DFT results

[rVV10] BiSb2GaTe6 [Cm]: unit-cell edge length a = 7.546 Å, b-axis length = 4.357 Å, cell length c = 20.32 Å
[DFT (r2SCAN)] Mn₂Co₅Ni [I4/mmm, no. 139], vanadium substituting for Mn, 1/8 substitution (remark: doubtful): unit-cell edge length a = 4.979 Å, cell length c = 7.406 Å, average of the 12 shortest interatomic distances from the doping site = 2.517 Å, ΔV_atom/V_atom = -0.798 %
[DFT (PBEsol)] Mn₃Pt₁₂Ga [P4/mmm, no. 123], Ir_Pt defect (site 3 of 5), doped with 4.17% iridium: unit-cell edge length a = 3.869 Å, cell length c = 15.52 Å, average of the 12 shortest interatomic distances from the doping site = 2.723 Å, ΔV_atom/V_atom = -0.263 %
[DFT (r2SCAN)] CoPSe [P2₁3, no. 198]: unit-cell edge length a = 5.583 Å, mass density = 6.446 g/cc, avg. NN distance rNN = 2.281 Å, shortest interatomic distance = 2.271 Å; vs experimental value: CoPSe (pyrite-type derivative, Pa-3): density 6.29 g/cm³ (298 K, high-pressure modification, X-ray density)
[DFT (r2SCAN)] AgGaTe2 [I-42d]: unit-cell edge length a = 6.363 Å, cell length c = 12.13 Å; vs experimental value: a = 6.29, c = 11.94 Å
[DFT (r2SCAN)] Sc₄Pd₂AuIn [R3̄m, no. 166]: unit-cell edge length a = 4.778 Å, cell length c = 23.54 Å
[DFT (r2SCAN)] AgGaSTe [I2₁2₁2₁, no. 24]: unit-cell edge length a = 5.862 Å, b-axis length = 6.287 Å, cell length c = 11.16 Å
[DFT (PBEsol)] Pt₂Pd₄GeSi₂ [P1, no. 1], Fe_Pt defect (3-fold site), 1/6 substitution: unit-cell edge length a = 3.503 Å, b-axis length = 6.470 Å, cell length c = 6.505 Å, average of the 3 shortest interatomic distances from the doping site = 2.584 Å, ΔV_atom/V_atom = -0.579 %
[DFT (r2SCAN)] W₄Mo₃ [R3m, no. 160]: unit-cell edge length a = 4.472 Å, cell length c = 19.15 Å, mass density = 15.37 g/cc, avg. NN distance rNN = 2.735 Å, shortest interatomic distance = 2.734 Å
[DFT (PBEsol)] MnCo₂ [Fd3̄m, no. 227], Cr_Mn defect, 1/8 substitution: unit-cell edge length a = 6.532 Å, average of the 16 shortest interatomic distances from the doping site = 2.732 Å, ΔV_atom/V_atom = -0.038 %
[DFT (PBEsol)] U₂PN₂ [P3̄m1, no. 164], As_P defect, 1/6 substitution: unit-cell edge length a = 3.742 Å, cell length c = 6.449 Å, average of the 6 shortest interatomic distances from the doping site = 2.853 Å, ΔV_atom/V_atom = 0.801 %
[DFT (r2SCAN)] MnFeGe [P31m, no. 157], Pb_Ge defect (next to 6 Fe and 3 Mn), 1/9 substitution: unit-cell edge length a = 6.663 Å, cell length c = 3.209 Å, average of the 9 shortest interatomic distances from the doping site = 2.657 Å, ΔV_atom/V_atom = 4.611 %
[DFT (PBEsol)] CoSn, film, in (101̄0) orientation,, approximately 10 Å thick: unit-cell edge length a = 3.840 Å, b-axis length = 5.153 Å, avg. NN distance rNN = 2.494 Å, height difference Δz between the highest and lowest atoms = 8.273 Å
[r²SCAN+D3(BJ)] Sc2I3 [C2/m]: unit-cell edge length a = 18.32 Å, b-axis length = 3.859 Å, cell length c = 10.42 Å, angle β between the conventional lattice vectors a and c = 110.8 °
[DFT (r2SCAN)] Cs₂MnSnTe₄ [P1̄, no. 2]: unit-cell edge length a = 6.815 Å, b-axis length = 8.445 Å, cell length c = 13.62 Å
[r²SCAN+D3(BJ)] LaFAt2 [R3m], Cl substituting for At (site 1 of 2), 1 in 14: unit-cell edge length a = 4.306 Å, cell length c = 24.50 Å, average of the 6 shortest interatomic distances from the doping site = 2.991 Å, ΔV_atom/V_atom = -0.726 %
[DFT (r2SCAN)] In2GaP2Sb [Cm]: unit-cell edge length a = 13.99 Å, b-axis length = 4.197 Å, cell length c = 5.975 Å
[DFT (r2SCAN)] V3W2Al [P4/mmm]: unit-cell edge length a = 3.123 Å, cell length c = 8.862 Å
[DFT (r2SCAN)] Mg₄YPt₂ [P4₂/mnm, no. 136], Ag_Mg defect, 1/32 substitution: unit-cell edge length a = 7.940 Å, cell length c = 4.437 Å, average of the 9 shortest interatomic distances from the doping site = 2.871 Å, ΔV_atom/V_atom = -0.356 %
[DFT (r2SCAN)] ZrTa₄C₅ [I4/mmm, no. 139]: unit-cell edge length a = 3.189 Å, cell length c = 22.50 Å, mass density = 12.70 g/cc, avg. NN distance rNN = 2.226 Å, shortest interatomic distance = 2.210 Å
[DFT (r2SCAN)] TaMnFeSn [F4̄3m, no. 216]: unit-cell edge length a = 6.093 Å, mass density = 12.05 g/cc, avg. NN distance rNN = 2.638 Å, shortest interatomic distance = 2.638 Å
[DFT (r2SCAN)] YSc₄AlN₆ [Pm, no. 6]: unit-cell edge length a = 4.550 Å, b-axis length = 4.556 Å, cell length c = 7.073 Å
[DFT (r2SCAN)] Mg₅NiO₆ [C2/m, no. 12]: unit-cell edge length a = 5.130 Å, b-axis length = 8.885 Å, cell length c = 5.128 Å
[DFT (r2SCAN)] CaPd₂NiGa₄ [R3̄m, no. 166], Co_Pd defect, 1/8 substitution: unit-cell edge length a = 4.162 Å, cell length c = 26.90 Å, average of the 7 shortest interatomic distances from the doping site = 2.435 Å, ΔV_atom/V_atom = -1.143 %
[DFT (PBEsol)] Ge₆S₃SeTe₂ [P1, no. 1]: unit-cell edge length a = 3.939 Å, b-axis length = 7.272 Å, cell length c = 10.26 Å
[r²SCAN+rVV10] litharge (PbO), Ru_Pb defect, 1/16 substitution: unit-cell edge length a = 3.983 Å, cell length c = 4.932 Å, average of the 4 shortest interatomic distances from the doping site = 2.006 Å, ΔV_atom/V_atom = -1.349 %
[DFT (r2SCAN)] Li₇TaO₆ [R3, no. 146], In_Li defect (site 1 of 3), 1/14 substitution: unit-cell edge length a = 5.794 Å, cell length c = 14.48 Å, average of the 3 shortest interatomic distances from the doping site = 2.273 Å, ΔV_atom/V_atom = 9.840 %
[hybrid DFT (HSE06)] Hf₃TiO₈ [Pm, no. 6], La_Hf defect (site 3 of 3), 1/12 substitution: unit-cell edge length a = 5.560 Å, b-axis length = 3.520 Å, cell length c = 6.475 Å, average of the 9 shortest interatomic distances from the doping site = 2.503 Å, ΔV_atom/V_atom = 8.526 %
[DFT (r2SCAN)] MgAu2Sn [P4/mmm]: unit-cell edge length a = 3.602 Å, cell length c = 6.008 Å
[DFT (r2SCAN)] Co2NiCuAl4 [Pmm2], Pt substituting for Co (site 2 of 2), 1 in 8: unit-cell edge length a = 2.846 Å, b-axis length = 4.093 Å, cell length c = 8.216 Å, average of the 8 shortest interatomic distances from the doping site = 2.547 Å, ΔV_atom/V_atom = 1.741 %
[hybrid DFT (HSE06)] HfTiGe₂O₈ [Cm, no. 8]: unit-cell edge length a = 10.46 Å, b-axis length = 3.765 Å, cell length c = 7.510 Å
[hybrid DFT (HSE06)] rock-salt PbSe [Fm-3m]: unit-cell edge length a = 6.176 Å; vs experimental value: a = 6.152 Å (rock-salt)